CoGa3 in P42/mnm; rVV10; formation energy per atom -0.2 eV per atom [experiment: formation enthalpy -118 kJ/mol (give or take 0.023, by high-temperature direct synthesis calorimetry)]
marshite (CuI); AM05; formation energy per atom -0.1 eV per atom [experiment: formation enthalpy -67.8 kJ/mol, or -0.351 eV/atom (298.15 K)]
ferroelectric Sn2P2S6; vdW-DF3-opt2; formation energy per atom -0.4 eV per atom
siderite (FeCO3) in No. 167; PBE0; formation energy per atom -1.6 eV per atom [experiment: formation enthalpy -740.6 kJ/mol (298 K)]
Eu3Sb4S9 in Pnma; HSEsol; formation energy per atom -1.1 eV per atom
WOCl4 in No. 79, structure relaxed with r2SCAN+rVV10; RPA; formation energy per atom -1.2 eV per atom [experiment: formation enthalpy -671.1 kJ/mol (tetragonal, 298 K)]
Li2ZnGe in No. 216; r2SCAN+rVV10; formation energy per atom -0.4 eV per atom
SrB6 in No. 221; GGA-PBEsol; formation energy per atom -0.4 eV per atom [experiment: formation enthalpy -50.4 kcal/mol (298 K)]
rock-salt ThN in Fm-3m; HSE06+D3; formation energy per atom -1.8 eV per atom [experiment: formation enthalpy -379 kJ/mol, or -1.964 eV/atom (298.15 K, derived from the decomposition pressure of Th3N4)]
AgAsSe2 in No. 166; r2SCAN+D4; formation energy per atom -0.1 eV per atom [experiment: AgAsSe2 (phase not stated): formation enthalpy -54.4 kJ/mol, or -0.141 eV/atom (298 K, EMF)]
dreyerite (BiVO4); B3LYP; formation energy per atom -2.1 eV per atom
Mn3O4 in I41/amd; r2SCAN+U; formation energy per atom -2.1 eV per atom [experiment: formation enthalpy -1387 kJ/mol, or -2.054 eV/atom (298 K)]